We ran DFT (PBEsol) on LiIrTe₂ in P-3m1 and found that its elastic tensor component C44 is 37.51 GPa, its ν_H is 0.223, its polycrystalline longitudinal elastic wave velocity v_l is 3.415 km/s, its shear sound speed (polycrystalline) is 2.039 km/s and its Debye temperature from elastic wave velocities is 243.2 K.
When Ca₄LaYN₄ in P2/m is calculated with r2SCAN+SOC, the density of states within about 0.4 eV of the Fermi energy is 0.159 states/eV per atom.
We ran DFT (r2SCAN) on LuNbO4 in P4/nbm (remark: doubtful) and found that its hole effective mass (harmonic mean over directions) is 1.906 m_e.
We ran PET-OMat-S (machine-learned potential) on Hf₂ZrS₂Se₂Te₂ in C2/m (remark: doubtful: it includes the strain energy of another functional's geometry) and found that its formation energy referenced to the C2/m phases of Hf₃S₂Se₂Te₂ and Zr₃S₂Se₂Te₂ is -9.032 meV per atom.
We ran MS0 on Mg₄S₂SeTe in Cm and found that its hole effective mass (harmonic mean over directions) is 0.444 m_e.
When Al₂BP₃ in Imm2 is calculated with DFT (r2SCAN), the enthalpy of formation is -0.49 eV per atom.
Experiment gives VRh3 (Pm-3m) a volume of 13.66 Å³/atom (diffraction). We ran MACE-MPA-0 (machine-learned potential) on VRh₃ in R-3m and found that its mean atomic volume is 13.9 A^3/atom.
We ran DFT (PBEsol) on AgSc₄AlSe₈ in P-42m and found that its average high-frequency dielectric constant is 6.749 and its isotropically averaged refractive index n(λ → ∞) is 2.598.
We ran DFT (PBEsol) on BaRu₂GeP in I4mm (remark: without LO-TO splitting) and found that its top zone-centre optical mode is 380 1/cm.
Experiment gives ZrS2 (1T trigonal, P-3m1) a highest zone-centre phonon of 334 cm⁻¹ (300 K, micro-Raman spectroscopy). When ZrS2 in R-3m is calculated with HSE06+D3(BJ) (remark: without LO-TO splitting), the top zone-centre optical mode is 372 1/cm.
We ran MS2 on YTeBr in P4/nmm and found that its CBM effective mass is 0.40 m_e.
In experiments on unstrained FeB (Pnma), the band gap is 0 eV (a metal, no gap). When FeB in Pnma (lattice fixed to that of VB) is calculated with hybrid DFT (HSE06), the calculated E_g is 0.00 eV.
When NbWS4 in P2/m is calculated with optB88-vdW (remark: doubtful: it includes the strain energy of another functional's geometry), the formation energy referenced to the P-3m1 phases of NbS₂ and WS₂ is -0.378 meV per atom.
We ran hybrid DFT (HSE06) on Sc₂CrAuC in P4/mmm (4 GPa) and found that its mean atomic volume is 15.8 A^3/atom.
We ran r2SCAN+D3(BJ) on K₂In₂SiGe₃O₁₂ in P1 and found that its calculated direct band gap is 3.532 eV.
When Cs₃KAu₂P₂ in Pm is calculated with PET-OMat-S+D3(BJ) (machine-learned potential), the mean atomic volume is 32.6 A^3/atom.